First-principles data

| Formula | Space group | System | Method | Remark | top zone-centre optical mode [cm⁻¹] | experimental value |
|---|---|---|---|---|---|---|
| Pb2GeO4 | P21/c | - | SevenNet-0 (machine-learned potential) | without LO-TO splitting | 675 | - |
| In2Ag2Sn3 | I4/mmm | - | PET-OMat-S (machine-learned potential) | without LO-TO splitting | 102 | - |
| tetragonal Co2Ag3Al3 | P4/mmm | - | r²SCAN | doubtful; without LO-TO splitting | 310 | - |
| tetragonal Y2SiMoO8 | I-4 | - | MACE-MPA-0 (machine-learned potential) | without LO-TO splitting | 871 | - |
| tetragonal NiCu4S5 | I-4 | - | MACE-MPA-0 (machine-learned potential) | without LO-TO splitting | 301 | - |
| rhombohedral lithium azide | R-3m | - | GGA-PBEsol | without LO-TO splitting | 2277 | LiN3 (C2/m): highest zone-centre phonon 2092 cm⁻¹ (infrared-active asymmetric azide stretch) |
| TaS2 | - | sheet | SevenNet-0 (machine-learned potential) | without LO-TO splitting | 348 | - |
| triclinic C10H8ClN3 | P-1 | - | HSE06+D3(BJ) | without LO-TO splitting | 3316 | - |
| rhombohedral KLaSSe | R3m | - | MACE-MPA-0 (machine-learned potential) | without LO-TO splitting | 205 | - |
| tetragonal Ba3Co2O6 | I4/mmm | - | MACE-MPA-0 (machine-learned potential) | without LO-TO splitting | 492 | - |
| tetragonal Au2CdSiSe4 | I-42m | - | PET-MAD-S 1.6 (machine-learned potential) | without LO-TO splitting | 380 | - |
| hexagonal La2Te2HF | P-6m2 | - | GGA-PBEsol | without LO-TO splitting | 849 | - |
| rhombohedral Nb2AuAl3 | R-3m | - | HSE | without LO-TO splitting | 534 | - |
| Be3Zn4S5Se2 | R3m | - | MACE-MPA-0 (machine-learned potential) | without LO-TO splitting | 564 | - |
| trigonal InYAl2N4 | P3m1 | +3% biaxial strain in (0001), no Poisson relaxation | GGA-PBEsol | without LO-TO splitting | 726 | - |
| cubic lithium gallium nitride | Ia-3 | - | GGA-PBEsol | without LO-TO splitting | 740 | - |
| KRbCd2Sb2Cl12 | C2 | - | PET-OMat-S (machine-learned potential) | without LO-TO splitting | 241 | - |
| monoclinic Nb2PdTe4 | C2/m | - | PET-MAD-S 1.6 (machine-learned potential) | without LO-TO splitting | 246 | - |
| tetragonal CsKCa2Sb2 | P4mm | - | PET-OMat-S (machine-learned potential) | without LO-TO splitting | 187 | - |
| rhombohedral CsNaO8BrCl | R3m | - | MACE-MPA-0+D3(BJ) (machine-learned potential) | without LO-TO splitting | 1063 | - |
| hexagonal Hf3Ta3GeSi2 | P-62m | - | GGA-PBEsol | without LO-TO splitting | 352 | - |
| orthorhombic C8O4Te2 | Pnnm | +3% biaxial strain in (001), no Poisson relaxation | r²SCAN+D3(BJ) | without LO-TO splitting | 1830 | - |
| tetragonal Ca2SbH | P4/nmm | - | PET-OMat-S (machine-learned potential) | without LO-TO splitting | 964 | - |
| CaPd5AlGa | I4mm | - | PET-OMat-S (machine-learned potential) | without LO-TO splitting | 284 | - |
| rhombohedral Ca3CdO4 | R-3m | - | SevenNet-0 (machine-learned potential) | without LO-TO splitting | 477 | - |
| orthorhombic HfGeSeTe3 | Cmc2_1 | - | PET-OMat-S+D3(BJ) (machine-learned potential) | without LO-TO splitting | 234 | - |
| tetragonal Ba2TaO4 | I4/mmm | - | MACE-MPA-0 (machine-learned potential) | without LO-TO splitting | 464 | - |
| rhombohedral Ag3VSSe3 | R3m | - | HSE12s | without LO-TO splitting | 427 | - |
| rhombohedral TiNb2CrN4 | R3m | - | PET-OMat-S (machine-learned potential) | without LO-TO splitting | 556 | - |
| Cs2SnF6 | Fm-3m | - | GGA-PBEsol | without LO-TO splitting | 541 | - |
| triclinic C6H10BrNPbS2 | P-1 | - | rVV10 | without LO-TO splitting | 3062 | - |
| orthorhombic Lu5TiZn6 | Immm | - | MACE-MPA-0 (machine-learned potential) | without LO-TO splitting | 132 | - |